Calculated properties

HfMoN₄Zr₂ (space group Pmmm, #47); GAM; volume per atom 12 A^3/atom
HfTa₂W₃ (space group Cmm2, #35); hybrid DFT (HSE06); volume per atom 17 A^3/atom
ordered In₀.₈Ga₀.₂Sb (space group I-4, #82); DFT (PBEsol); volume per atom 33 A^3/atom
AuBaSrZn (space group R3m, #160); vdW-DF-cx; E_f -0.4 eV atom⁻¹
RbRhSe₂ (space group R3m, #160); DFT (r2SCAN); volume per atom 24 A^3/atom
KMg₄Sb₃ (space group R-3m, #166), (0001) biaxial strain, ε = +3%; WC; E(ε) − E(0) 13.12 meV per atom; mean biaxial stress (tension positive) 2.173 GPa
diniobium carbide (Nb₂C) (space group P4₂/mnm, #136); PBEsol+DMFT; maximum dynamically screened moment of a d shell in the paramagnetic state 0.081 μ_B; maximum equal-time d-shell moment 1.698 μ_B; effective mass enhancement 1.093
Be2Zn3CdSe2S2Te2 (space group P1); AK13; CBM effective mass 0.28 m_e
ordered Cd₀.₅Hg₀.₂₅Zn₀.₂₅S (space group R3m, #160), +2% [1-100] uniaxial strain; evGW0@r2SCAN; calculated minimum vertical band gap 1.508 eV
β-copper aluminum oxide; optPBE-vdW; CBM effective mass 0.60 m_e
RbFeS2 (space group C2/c); r2SCAN0; largest single-site spin moment (m_max) 3.815 μ_B; vs lab value: ordered moment = 1.83 μB (for Fe)
CuIrZr (space group Cmcm, #63), under 15 GPa pressure; DFT (PBEsol) (remark: without LO-TO splitting); maximum zone-center phonon frequency (no LO-TO splitting) 272 cm⁻¹